LDA run on AuTeI [P2₁/c, no. 14], +3% biaxial strain in the (010) plane, other dimensions held finished: calculated band gap = 0.88 eV [expt.: unstrained AuTeI (P21/c): optical gap 0.9 eV (approximate value, spectral reflectance)]
HSE06@PBE run on HgZn3S4 [P3m1], +1.5% biaxial strain in the (0001) plane, other dimensions held finished: calculated band gap = 1.72 eV
HSE06@PBE run on lutetium gallium oxide LuGaO₃ [C2/m, no. 12] finished: calculated band gap = 4.91 eV
r²SCAN run on Cd2Zn2PbGeO8 [Pmm2], +4.5% shear strain between [100] and [010] finished: calculated band gap = 0.69 eV
HSE06@PBE run on 1T-SnSe₂, +3% uniaxial strain along [1-100] finished: calculated band gap = 0.72 eV [expt.: unstrained SnSe2 (1T layered hexagonal (trigonal), P-3m1): band gap 1.0 eV (optical absorption)]
revTPSS run on bismuth iron oxide BiFeO₃ [R3c, no. 161], -0.5% biaxial strain in the (0001) plane (remark: not the ground state) finished: calculated band gap = 0.00 eV
PBEsol+U run on strontium zirconium titanium oxide Sr₂ZrTiO₆ [P4mm, no. 99], at 4 GPa finished: calculated band gap = 2.73 eV
PW91 run on titanium cobalt silicide TiCoSi [P6̄2m, no. 189] finished: calculated band gap = 0.00 eV
WC run on zirconium titanium nickel silicide ZrTiNi₂Si₄ [Pm, no. 6], +3% biaxial strain in the (010) plane finished: calculated band gap = 0.00 eV
PBE0@PBE run on Ga₄TeSe₂S [P3m1, no. 156] finished: calculated band gap = 1.97 eV
HSEsol run on Hg₂Zn₂S₃Se [P3m1, no. 156] finished: calculated band gap = 0.60 eV
HSE03 run on SnSi₂O₆ [C222, no. 21] finished: calculated band gap = 4.87 eV
WC run on rock-salt SnTe [Fm-3m], -1% biaxial strain in the (001) plane finished: calculated band gap = 0.00 eV [expt.: unstrained SnTe (NaCl type, Fm-3m): band gap 0.3 eV]
HSE06@PBE run on Ba2In2O5 [Ima2], -1.5% uniaxial strain along [100] finished: calculated band gap = 2.32 eV [expt.: Ba2In2O5 (Ima2): optical gap 2.94 eV (at an unstated temperature, by diffuse reflectance spectroscopy, on a polycrystal)]
vdW-DF-cx run on TiMoSe₂Te₂ [P3m1, no. 156] finished: calculated band gap = 0.00 eV
PBEsol+SOC run on orthorhombic NiGe [Pnma, no. 62], +1.12% shear strain between [001] and [010] finished: calculated band gap = 0.00 eV
r²SCAN run on GeScInSe4 [I-4m2] finished: calculated band gap = 0.00 eV
revPBE run on TiC [Fm-3m], on the lattice of VC finished: calculated band gap = 0.00 eV
HSE06@PBE run on In₆Ga₂Te₃Se₅ [Pm, no. 6], +2% biaxial strain in the (001) plane finished: calculated band gap = 0.00 eV
HSE06@PBE run on LuYAl2O6 [P4/mmm] finished: calculated band gap = 4.79 eV
r²SCAN run on tantalum ruthenium carbide TaRuC₂ [P6̄, no. 174] finished: calculated band gap = 0.00 eV
r2SCAN+D4 run on Bi₄O₄Cl₃Br [Amm2, no. 38] finished: calculated band gap = 2.86 eV
GGA-PBE run on BaGeCO [P3m1] finished: calculated band gap = 0.00 eV
HSE06@PBE run on WMoS₂Se₂ [P3m1, no. 156], -2.4% biaxial strain in the (0001) plane finished: calculated band gap = 0.86 eV [expt.: WMoS2Se2 (alloy, P63/mmc): optical gap 1.74 eV (nanostructure, UV-Vis absorbance)]
GGA-PBEsol run on Cs2Pb2F3I3 [Pmm2] finished: calculated band gap = 2.51 eV
HSE06 run on Y₄PO₄I [C2/m, no. 12] finished: calculated band gap = 0.86 eV
WC run on scandium aluminum nitride Sc₂AlN₃ [C2/m, no. 12], -3% uniaxial strain along [100] finished: calculated band gap = 0.28 eV
PBE+D3 run on SiO₂ [P3₁21, no. 152], +2.4% biaxial strain in the (0001) plane finished: calculated band gap = 6.18 eV [expt.: unstrained SiO2 (quartz, P3121): band gap 9.0 eV (approximate)]
GGA-PBE run on Ni₂Ti₂As₃F₃ [R3, no. 146] finished: calculated band gap = 0.00 eV
GGA-PBE run on strontium bismuth niobium oxide Sr₂BiNbO₆ [Pmm2, no. 25], at 4 GPa finished: calculated band gap = 1.15 eV
revPBE run on tantalum tungsten molybdenum phosphide TaWMo₂P₄ [Pmm2, no. 25], -0.8% biaxial strain in the (001) plane finished: calculated band gap = 0.00 eV
HSE06@PBE run on Ga₂AlPAs₂ [Pm, no. 6], +1% biaxial strain in the (001) plane finished: calculated band gap = 1.78 eV